Calculated properties

Formula	Space group	Case	Method	Remark	Result	measured
SrSi2	R-3m	-	DFT (PBEsol)	-	formation energy per atom -0.40 eV/atom	SrSi2 (I41/amd): formation enthalpy = -120.9 kJ/mol (298 K, Knudsen effusion mass spectrometry and weight loss)
Nb7W	I4/mmm	-	GFN1-xTB (tight binding)	-	mean atomic volume 18.4 Å^3/atom	-
hcp magnesium	P6_3/mmc	-2.4% uniaxial strain along [11-20]	r2SCAN+D3(BJ)	-	calculated energy gap 0.00 eV	unstrained Mg (P63/mmc): band gap = 0 eV (a metal, no gap)
titanium dioxide(B)	C2/m	-	HISS	-	calculated smallest valence-to-conduction band gap at the same k-point 5.369 eV	TiO2 (anatase, I41/amd): smallest direct gap = 3.5 eV
hcp indium	P6_3/mmc	-	HSE06 hybrid DFT	-	mean atomic volume 26.3 Å^3/atom	In (I4/mmm): volume = 26.14 Å³/atom (diffraction)
wurtzite-kesterite silver zinc tin sulfide	-	-	HSE06 hybrid DFT	-	calculated smallest valence-to-conduction band gap at the same k-point 1.765 eV; directionally averaged hole effective mass (harmonic mean) 0.476 m_e	-
LiZnAs (lithium zinc arsenide)	R-3m	-	r2SCAN+rVV10	-	frequency of the lowest Γ-point optical mode (negative values denote imaginary frequencies) 51.85 1/cm	-
TaVSi2As2	P4mm	-	PET-OMat-S (machine-learned potential)	-	frequency of the lowest Γ-point optical mode (negative values denote imaginary frequencies) 122.5 1/cm	-
LiHTe	Ama2	-	AFQMC	-	atomisation energy per atom 2.637 eV/atom	-
Sr2CN2BrI	Cm	-	MACE-MPA-0 (machine-learned potential)	-	mean atomic volume 26.0 Å^3/atom	-
CaZn3Al	I4mm	-	r2SCAN meta-GGA	-	density of electronic states g(E) within roughly 0.2 eV on either side of the Fermi level 0.393 states/eV per atom; free-carrier plasma energy averaged over all directions 6.771 eV; basal-plane Drude plasma energy ħω_p 6.552 eV; Drude plasma energy ħω_p along the c axis 7.189 eV; direction-averaged ρλ 10.34 10⁻¹⁶ Ω m²; ρλ figure of merit for basal-plane transport 10.36 10⁻¹⁶ Ω m²	-
ZrPd2In	Fm-3m	-	r2SCAN+D3(BJ)-ATM	-	mean atomic volume 17.7 Å^3/atom	-
TiW2Pt	Ama2	-	DFT (PBEsol)	-	formation energy per atom -0.29 eV/atom	-
YLu3Co4	Cm	-	SevenNet-l3i5 (machine-learned potential)	doubtful: it relaxed to a cell whose proportions differ from the given one's by over 8%	K0 72 GPa	-
Sc6Sn2C	Fm-3m	-	SevenNet-0 (machine-learned potential)	-	formation energy per atom -0.70 eV/atom	-
Au3Zn2Al	Cmmm	-	DFT (PBEsol)	-	formation energy per atom -0.27 eV/atom	-
L12 Ag3In	-	-	r2SCAN meta-GGA	-	density of electronic states g(E) within roughly 0.2 eV on either side of the Fermi level 0.290 states/eV per atom; Fermi-surface average of vF 12.70 10⁵ m/s; free-carrier plasma energy averaged over all directions 8.576 eV; direction-averaged ρλ 9.105 10⁻¹⁶ Ω m²	-
InGa6As5Sb2	Imm2	-	r2SCAN meta-GGA	-	lattice parameter along the a axis 4.143 Å; lattice parameter b 4.151 Å; lattice parameter c 41.04 Å; theoretical density 5.417 g/cc; mean nearest-neighbour (NN) spacing 2.520 Å; smallest first-neighbour distance of arsenic 2.481 Å	-
K2HfF4BrCl	Cm	-	HSE06 hybrid DFT	-	calculated smallest valence-to-conduction band gap at the same k-point 6.745 eV	-
AgPb2Br5	C2/c	-	DFT (PBEsol)	-	mean atomic volume 28.3 Å^3/atom	volume = 29.22 Å³/atom (diffraction)
Al4SbP3	P2_1	on the lattice of Al4SbAs3	PET-OMAD-S+D3(BJ) (machine-learned potential)	without LO-TO splitting	ω_max(Γ) 399 1/cm	-
LaLuSbTe	R3m	-	DFT (PBEsol)	-	elastic constant C13 51.79 GPa; elastic constant C33 86.79 GPa; elastic constant C44 54.85 GPa; free-carrier plasma energy averaged over all directions 4.162 eV; basal-plane Drude plasma energy ħω_p 4.046 eV; Drude plasma energy ħω_p along the c axis 4.383 eV	-
Nb4CN3	Pm	-	MACE-MPA-0 (machine-learned potential)	-	formation energy per atom -0.75 eV/atom	-
Sn2GeSi2	R-3m	-	optB86b-vdW	-	density of electronic states g(E) within roughly 0.2 eV on either side of the Fermi level 0.113 states/eV per atom	-
CrMnCoSi	F-43m	-	DFT (PBEsol)	doubtful	formation energy per atom -0.36 eV/atom	-
Hf2V2CN2	Imm2	-	HISS	-	calculated energy gap 0.00 eV	-
Sr6Te4SSe	C2/m	-	HSE06 hybrid DFT	-	mean atomic volume 34.7 Å^3/atom	-
MgTe (magnesium telluride)	R-3m	+1% uniaxial strain along [11-20]	r2SCAN+rVV10	-	strain energy Es 0.369 meV per atom; longitudinal stress in uniaxial tension (+) or compression (−) 0.351 GPa	-
CrNi2Ag	P4/mmm	at 2.5 GPa	DFT (PBEsol)	-	calculated energy gap 0.00 eV	-
HfVInN	P-3m1	-	MACE-MPA-0 (machine-learned potential)	-	frequency of the lowest Γ-point optical mode (negative values denote imaginary frequencies) 48.88 1/cm	-
Ta2MoZn	P4/mmm	-	HSEsol	-	mean atomic volume 16.0 Å^3/atom	-
VTl2F4	I4/mmm	-	LDA+SOC	-	net spin moment 0.39 μ_B/atom	-